Simulation summary

- Ga1 In3 Se3 Te1 [Pm], -2.25% biaxial strain parallel to (001), zero out-of-plane strain: PBE0@PBE calculated lowest direct band-gap energy E_dir 1.913 eV
- As1 In2 P1 [P3m1], -1.5% strain along the [0001] axis, no transverse cell relaxation: HSE06@PBE calculated lowest direct band-gap energy E_dir 0.920 eV
- strontium cyanamide (SrCN2) [R-3m], lattice parameters set to CaCN2 values: TASK calculated lowest direct band-gap energy E_dir 5.698 eV
- Al2 As1 B2 N3 [Pmm2]: PBE+D3 calculated lowest direct band-gap energy E_dir 1.146 eV
- Cd2 Hf1 O6 Sn1 [I4mm], under 6 GPa pressure: DFT-PBE calculated lowest direct band-gap energy E_dir 0.374 eV
- lead bromide (PbBr2) [P42/mnm]: GW (G0W0 from PBE) calculated lowest direct band-gap energy E_dir 3.785 eV; vs experimental value: PbBr2 (Pnma): optical gap = 3.93 eV (8 K, two-photon excitation spectroscopy)
- Rb2GeSe3 [C2/m], -2.4% uniaxial strain along [001], other dimensions held: PBE0@PBE calculated lowest direct band-gap energy E_dir 3.240 eV
- tetragonal barium titanate, -1.2% uniaxial deformation along [110]: GW (G0W0 from PBE) calculated lowest direct band-gap energy E_dir 3.757 eV; vs experimental value: unstrained BaTiO3 (tetragonal, P4mm): smallest direct gap = 3.05 eV (single crystal, 298 K, from k^2 extrapolation, optical absorption edge)
- AgTaO3 [R-3c]: HSE06@PBE calculated lowest direct band-gap energy E_dir 3.868 eV
- gamma-Si3N4 [Fd-3m], +1.6% biaxial strain in the (110) plane: r²SCAN+D3(BJ) calculated lowest direct band-gap energy E_dir 3.688 eV; vs experimental value: unstrained Si3N4 (γ, spinel, Fd-3m): band gap = 5.05 eV (direct)
- calcite-type magnesium carbonate: GW (G0W0 from PBE) calculated lowest direct band-gap energy E_dir 8.772 eV
- Ga2 N1 P1 [P-4m2]: DFT-HSE06 calculated lowest direct band-gap energy E_dir 1.303 eV
- lithium hexafluorostannate (Li2SnF6) [P-31m]: GW (G0W0 from PBE) calculated lowest direct band-gap energy E_dir 8.859 eV
- Ga5 P1 Sb4 [I-4]: HSE06@PBE calculated lowest direct band-gap energy E_dir 1.020 eV
- BaS [P63/mmc], started as NiAs type: GW (G0W0 from PBE) calculated lowest direct band-gap energy E_dir 3.718 eV; vs experimental value: BaS (NaCl type, Fm-3m): smallest direct gap = 3.94 eV (single crystal, 2 K, direct gap at X point)
- Cd3 Mg1 S6 Zn2 [P3m1]: HSE06@PBE calculated lowest direct band-gap energy E_dir 2.439 eV
- I8 Pb3 Sn1 [P3m1]: HSE06@PBE calculated lowest direct band-gap energy E_dir 2.596 eV
- CuPt-ordered InAlP2 [R3m]: PBEsol+D3(BJ) calculated lowest direct band-gap energy E_dir 1.698 eV; vs experimental value: Al0.5In0.5P (alloy, F-43m): smallest direct gap = 2.69 eV (film, 5 K)
- F1 H1 K2 [P4/mmm], +3% biaxial strain parallel to (110), zero out-of-plane strain: GW (G0W0 from PBE) calculated lowest direct band-gap energy E_dir 7.173 eV
- Ga3 In1 O6 [Cm], under 2.5 GPa pressure: HSE06@PBE calculated lowest direct band-gap energy E_dir 3.473 eV; vs experimental value: In0.5Ga1.5O3 (alloy, monoclinic beta-Ga2O3 type (dominant), C2/m): band gap = 4.55 eV (film)
- tin telluride (SnTe), sheet: HSE06@PBE calculated lowest direct band-gap energy E_dir 0.767 eV
- Pb6 S1 Se5 [Cm]: DFT-PBE calculated lowest direct band-gap energy E_dir 1.172 eV
- LaHfTaO6 [P312]: DFT-PBEsol calculated lowest direct band-gap energy E_dir 4.290 eV
- Ga1 In3 P4 [Pmm2], +3% biaxial strain parallel to (001), zero out-of-plane strain: HSE06@PBE calculated lowest direct band-gap energy E_dir 1.097 eV; vs experimental value: In0.75Ga0.25P (P63mc): band gap = 1.6 eV (nanostructure, 10 K, photoluminescence assigned to band-to-band emission)